Computed values

ZnMn2O4 (space group I4_1/amd) / DFT-r2SCAN / magnetic moment: 0.0 μ_B/atom
Co5Si2 (space group C2/m) / DFT-r2SCAN / magnetic moment: 1.0 μ_B/atom
orthorhombic SrTcO3 / DFT-r2SCAN / magnetic moment: 0.0 μ_B/atom
Mn6Co4Al5 (space group I4/mmm) / DFT-r2SCAN (remark: the magnetic order is undecided) / magnetic moment: 0.0 μ_B/atom
Cu2MnAl-type Mn2CoAl / DFT-r2SCAN / magnetic moment: 2.1 μ_B/atom; vs observed: Mn2CoAl (F-43m): saturation moment per atom = 0.4825 μB (polycrystal, spontaneous magnetisation from isotherms at 2 K up to 10 T)
Ba2AlF7 (space group P4_2/m) / DFT-PBE / magnetic moment: 0.0 μ_B/atom
ZrOs (space group Pm-3m) / DFT-r2SCAN / magnetic moment: 0.0 μ_B/atom
α-MnAs (space group P6_3/mmc) / DFT-r2SCAN / magnetic moment: 1.8 μ_B/atom; vs observed: saturation moment per atom = 1.7 μB (NiAs type)
B1 LiCl / DFT-r2SCAN / magnetic moment: 0.0 μ_B/atom
AlOF (space group I4/mmm) / DFT-r2SCAN / magnetic moment: 0.0 μ_B/atom
NaMgFeAs2 (space group P3m1) / DFT-r2SCAN / magnetic moment: 0.0 μ_B/atom
Mn6NiZnSn (space group Cm) / DFT-r2SCAN / magnetic moment: 0.1 μ_B/atom
MnFe6PtN2 (space group P4/mmm) / DFT-r2SCAN / magnetic moment: 2.0 μ_B/atom
Sr2TcO4 (space group I4/mmm) / DFT-r2SCAN / magnetic moment: 0.0 μ_B/atom
NaMn2FeO4 (space group I-42m) / DFT-r2SCAN / magnetic moment: 0.6 μ_B/atom
CsFe2PTe (space group I4mm) / DFT-r2SCAN / magnetic moment: 0.0 μ_B/atom
Ca2NBr (space group R-3m) / DFT-r2SCAN / magnetic moment: 0.0 μ_B/atom
SrCaF4 (space group I41/amd) / DFT-r2SCAN / magnetic moment: 0.0 μ_B/atom
RaFe2AsP (space group I4mm) / DFT-r2SCAN / magnetic moment: 0.0 μ_B/atom
full-Heusler Fe2TiSi / DFT-r2SCAN / magnetic moment: 0.0 μ_B/atom
Co2MnAl (space group Fm-3m) / DFT-PBE / magnetic moment: 1.0 μ_B/atom; vs observed: saturation moment per atom = 1 μB
SrFe2As2 (space group I4/mmm) / DFT-r2SCAN / magnetic moment: 0.0 μ_B/atom